Compound, Space group, Case, Theory, Volume [Å³/atom], lab value
C49 ZrSi2, -, -, MACE-MPA-0 (machine-learned potential), 16.7, volume 16.79 Å³/atom (diffraction)
Ta2CoAl3, "R-3m, no. 166", -0.5% uniaxial strain along [11-20], DFT-HSE06, 14.4, -
Y2Ni2CSi2, "C2/m, no. 12", at 1.5 GPa, DFT-HSE06, 15.2, -
Ba2ZrPdO6, "Fm-3m, no. 225", -, DFT-PBEsol, 13.5, -
Al4P2AsSb, "Amm2, no. 38", -0.75% biaxial strain in the (001) plane, PET-OMAD-S (machine-learned potential), 22.9, -
orthorhombic Cu2GeSe3, Imm2, -1% biaxial strain in the (010) plane, DFT-PBEsol, 20.9, "unstrained Cu2GeSe3 (Cc): volume 21.48 Å³/atom (293 K, diffraction)"
Ag3CuCl4, "I-42m, no. 121", +1.2% biaxial strain in the (100) plane, DFT-PBEsol, 23.5, -
ZrGeO4, "Cmmm, no. 65", -, SevenNet-l3i5 (machine-learned potential), 11.5, ZrGeO4 (I41/a): volume 10.41 Å³/atom (diffraction)
LaSbS2F2, "Pmn2_1, no. 31", +0.75% biaxial strain in the (001) plane, DFT-PBEsol, 18.7, -
CaRhAl, P-62m, -, DFT-r2SCAN, 19.0, -
Au2CdSiSe2Te2, Fmm2, -, BLYP, 32.1, -
NaBiSe2, "R-3m, no. 166", -, DFT-r2SCAN, 26.9, -